{"formula": "orthorhombic Mg2Ag3In", "sg": "Cmmm", "case": "neutral silver vacancy (next to 6 Ag, 3 In and 5 Mg), 36 atoms/cell", "xc": "HISS", "density of states within about 0.4 eV of the Fermi level [states/eV per atom]": 0.201}
{"formula": "orthorhombic CuIrGeS4", "sg": "Imma", "case": "neutral sulfur vacancy (next to 1 Cu, 1 Ge and 2 Ir), 28 atoms/cell", "xc": "DFT-r2SCAN", "mean outward shift of the defect site's first shell of neighbours [Å]": 0.054, "largest shift of a host atom [Å]": 0.509}
{"formula": "monoclinic nickel tungsten oxide", "sg": "P2_1/c", "case": "(010) slab, film thickness 4.7 Å", "xc": "DFT-r2SCAN", "net moment [μB per atom]": 0.3}
{"formula": "layered perovskite SRO214", "xc": "DFT-r2SCAN", "volume [Å³ per atom]": 14, "experimental value": "volume 13.63 Å³/atom (295 K, diffraction)"}
{"formula": "orthorhombic ZnInNO", "sg": "Pmc2_1", "xc": "DFT-HSE06", "calculated band gap [eV]": 1.1}
{"formula": "rhombohedral Zn2Ga3Al6", "sg": "R-3m", "case": "neutral gallium-on-zinc antisite, 44 atoms/cell", "xc": "DFT-r2SCAN", "density of states within about 0.4 eV of the Fermi level [states/eV per atom]": 0.340}
{"formula": "rhombohedral SnSbAs2", "sg": "R3m", "xc": "rVV10", "energy of formation [eV per atom]": 0.1}
{"formula": "triclinic Bi2Sb4Se3Te6", "sg": "P1", "case": "substitutional sulfur impurity at the selenium site (next to 1 Bi and 5 Sb), on 1 of 6 sublattice sites", "xc": "r²SCAN+D3(BJ)", "lattice constant a [Å]": 4.221, "lattice constant b [Å]": 10.48, "lattice constant c [Å]": 11.19, "mean distance from the doped site to its 6 nearest neighbours [Å]": 2.976, "change in volume per atom [%]": -0.558}
{"formula": "CaMgZn2Al", "sg": "I-4m2", "case": "neutral Al vacancy, 25-atom cell", "xc": "DFT-HSE06", "density of states within about 0.4 eV of the Fermi level [states/eV per atom]": 0.416}
{"formula": "tetragonal Mg2CdZnSe4", "sg": "I-42m", "xc": "MACE-MPA-0 (machine-learned potential)", "remark": "without LO-TO splitting", "top optical phonon [cm⁻¹]": 261}
{"formula": "triclinic Rh3Al2Pt22", "sg": "P1", "case": "two solute atoms far from each other", "xc": "DFT-r2SCAN", "remark": "doubtful: the reference from which the result counts may be unsound", "interaction energy of the pair (negative for attraction) [eV]": 0.281}
{"formula": "rock-salt gallium monophosphide", "case": "(001) slab, film thickness 12.7 Å", "xc": "DFT-r2SCAN", "mean distance to the nearest neighbour [Å]": 2.508, "distance between the film's outermost nuclei [Å]": 10.30, "shortest distance between two atoms [Å]": 2.474}
{"formula": "tetragonal triiron silicide", "sg": "P4/mmm", "case": "neutral silicon vacancy, 32 atoms/cell", "xc": "DFT-PBEsol", "mean outward shift of the defect site's first shell of neighbours [Å]": -0.021, "largest shift of a host atom [Å]": 0.038}
{"formula": "trigonal CoNi2Cu2", "sg": "P-3m1", "xc": "DFT-HSE06", "remark": "doubtful: the cells may be in different spin or electronic states, so their differences needn't come from the stated change", "density of states within about 0.2 eV of the Fermi level [states/eV per atom]": 0.443, "spin polarisation near the Fermi level [%]": -48.93, "largest spin moment on one atom [μB]": 2.152}
{"formula": "hexagonal Gd2O3", "sg": "P-3m1", "case": "(11-20) surface, 7.4 Å film", "xc": "EV93", "electron affinity [eV]": 1.5, "experimental value": "Gd2O3 (Ia-3): electron affinity 2.5 eV"}
{"formula": "cubic Pt7Cu", "sg": "Fm-3m", "case": "substitutional hafnium impurity at the copper site, on 1 of 4 sublattice sites", "xc": "HISS", "remark": "doubtful", "density of states within about 0.4 eV of the Fermi level [states/eV per atom]": 0.745}